First-principles data

Within PW91, BaCaNb2O6 (P4/mmm) (+1.5% biaxial strain in the (110) plane) is found to have a density of states N(E) averaged over approximately EF ± 0.2 eV of 0.259 states/eV per atom.
Within DFT (PBEsol), BiO6Pb2V (P4/mmm) (remark: not the ground state) is found to have a V/N of 14.0 Å³/atom. Experiment gives BiO6Pb2V (Pc) a volume of 16.36 Å³/atom (diffraction).
Within DFT (PBE), Pb2Pd (I4/mcm) ([001] axis strained by +3%, remaining dimensions unchanged) is found to have a density of states N(E) averaged over approximately EF ± 0.2 eV of 0.543 states/eV per atom, an energy relative to the unstrained structure of 5.818 meV/atom and a uniaxial stress (tension positive) of 2.462 GPa.
Ca3NSb (Pm-3m) was studied in DFT-LDA (remark: doubtful: the gap is so narrow that the bands may be inverted), where its harmonic mean of the directional hole effective masses equals 0.130 m0.
BaO6SrTi2 (P4/mmm) was studied in DFT (PBEsol), where its V/N equals 12.2 Å³/atom.
AuO2V (R-3m) was studied in DFT-LDA, where its net magnetization equals 0.23 μB per atom.
Mo2O12TeW (P4) (under biaxial strain of -1.5% in the (100) plane) was studied in DFT (r2SCAN) (remark: doubtful), where its me* equals 0.26 m0.
Within DFT (PBEsol), As3Cd2I (C2/c) is found to have a unit-cell parameter a of 8.408 Å, a lattice parameter b of 9.568 Å, a lattice constant c of 7.957 Å, a mass per unit volume of 6.091 g/cm³, a ⟨dNN⟩ of 2.588 Å and a β angle of the conventional unit cell of 100.9 °. In the lab, As3Cd2I (C2/c) shows a = 8.436, b = 9.594, c = 7.952 Å (diffraction structure refinement, on the paper's own axes).
alpha-CW was studied in DFT-LDA, where its (ρλ)_c equals 27.34 10⁻¹⁶ Ω m².
As2Sc2Se2Zr (Pmmm) was studied in PET-OMAD-S (machine-learned potential) (remark: without LO-TO splitting), where its highest optical phonon frequency at Γ equals 273 cm-1.
Within WC, As2MgSi (R-3m) (under biaxial strain of +1% in the (0001) plane) is found to have a calculated energy band gap of 0.00 eV. Experimentally, unstrained As2MgSi (I-42d) has a band gap of 1.83 eV.
Within DFT (PBEsol), HfN3Ru2 (P-3m1) is found to have a density of states N(E) averaged over approximately EF ± 0.2 eV of 0.609 states/eV per atom.
Al3Au2Ga3Ir2 (Pm) (-1.6% uniaxial strain parallel to [001]) was studied in DFT (PBE), where its density of states N(E) averaged over approximately EF ± 0.2 eV equals 0.207 states/eV per atom.
As2CaMg2 (P-3m1) was studied in HSE06@PBE, where its calculated lowest direct band-gap energy E_dir equals 2.398 eV.
Nb2W3C2N3 (Pm) (+3% biaxial strain in the (010) plane) was studied in DFT-LDA, where its largest N–ligand distance in the first coordination shell equals 2.244 Å and its (010) out-of-plane strain equals -1.147 %.
Cl6Mg2Zn (C2/m) (under biaxial strain of +1% in the (001) plane) was studied in HSE06@PBE, where its calculated energy band gap equals 6.01 eV.